First-principles data

## Lu2Hf2O7 in C2/m
DFT-HSE06 results
magnetic moment per atom: 0.00 μB/atom

## LiPdO2 in C2/m
DFT-r2SCAN results
computed smallest direct band-gap energy E_g,dir: 1.13 eV

## tetragonal zinc aluminum telluride in I-4, #82
DFT-r2SCAN results
mass per unit volume: 4.81 g cm⁻³
formation energy with respect to competing phases: -15 meV atom⁻¹
atomisation energy per atom: 3.11 eV atom⁻¹
experiment: density 4.95 g/cm³ (defect chalcopyrite, structure assignment uncertain)

## rhombohedral intermetallic Tm3Au4 in R-3, #148
DFT-PBE results
remark: 4f moments left out
magnetic moment per atom: 0.00 μB/atom

## orthorhombic zinc beryllium selenide (ZnBe2Se3) in Cmc21, #36
DFT-r2SCAN results
magnetic moment per atom: 0.00 μB/atom

## SrNiIrSb2 in P4/nmm
DFT-r2SCAN results
magnetic moment per atom: 0.00 μB/atom

## tetragonal UNS in P4/nmm, #129
r²SCAN+rVV10 results
magnetic moment per atom: 0.33 μB/atom

## rhombohedral yttrium copper arsenide (Y3Cu3As4) in R-3m, #166
r²SCAN+rVV10 results
magnetic moment per atom: 0.00 μB/atom

## Mn2CrTiO6 in P1
r²SCAN+U results
formation energy per atom: -2.48 eV atom⁻¹

## RuVF8 in P2/c
r²SCAN+U results
remark: the magnetic order is undecided
maximum local magnetic moment: 1.07 Bohr magnetons
saturation magnetization: 0.00 T
magnetic energy difference ΔE = E_other − E_FM (lowest-energy other order): -25 meV per magnetic atom

## orthorhombic ordered W0.5Mo0.5Te2 in Pmma, #51
DFT-HSE06 results
computed smallest direct band-gap energy E_g,dir: 1.29 eV

## Hf2SnO6 in P21/c
r²SCANh results
computed band gap: 4.76 eV

## scheelite-type yttrium(III) phosphate
DFT-r2SCAN results
elastic shear modulus: 76 GPa
modulus of elasticity in tension: 198 GPa

## cubic intermetallic LuScAl2 in Fm-3m, #225
DFT-r2SCAN results
elastic shear modulus: 47 GPa
modulus of elasticity in tension: 118 GPa

## triclinic lithium nickel cobalt oxide (Li3NiCoO5) in P-1, #2, element: Li
r²SCAN+U results
average lithium binding energy E_b: 4.65 eV atom⁻¹
V_avg for 100% Li extraction: 4.65 V
(V_filled − V_empty)/V_empty for Li insertion: 8.8 %
energy of the fully Li-extracted structure relative to competing phases: 448 meV atom⁻¹

## tetragonal lanthanum copper phosphide (LaCu4P3) in P4/nmm, #129
DFT-r2SCAN results
volume: 15.4 Å³/atom
experiment: volume 15.40 Å³/atom (90 K, diffraction)

## trigonal radium manganese chloride (Ra2MnCl6) in P-3, #147
r²SCAN+U results
mass per unit volume: 4.87 g cm⁻³

## LiCaAlN2 in P21/c
DFT-r2SCAN results
mass per unit volume: 2.98 g cm⁻³
formation energy with respect to competing phases: -24 meV atom⁻¹
atomisation energy per atom: 4.59 eV atom⁻¹

## triclinic barium gallium selenide (Ba2Ga6Se11) in P1, #1
r²SCAN+rVV10 results
mass per unit volume: 5.14 g cm⁻³
formation energy with respect to competing phases: 28 meV atom⁻¹
atomisation energy per atom: 3.85 eV atom⁻¹

## monoclinic iron titanium trioxide in Cc, #9
r²SCAN+U results
mass per unit volume: 4.79 g cm⁻³
experiment: FeTiO3 (ilmenite, R-3): density 4.7 g/cm³

## orthorhombic CrAsS in Pca21, #29
DFT-r2SCAN results
volume: 17.5 Å³/atom

## M'-yttrium orthotantalate, nonmagnetic calculation
DFT-r2SCAN results
bulk modulus B_0: 156 GPa

## tetragonal LaPt2GeSi in P4/nmm, #129
DFT-r2SCAN results
magnetic moment per atom: 0.00 μB/atom

## UBN in Cmcm, anion: N
DFT-r2SCAN results
hydrolysis energy (forming NH3): -2.46 eV per H₂O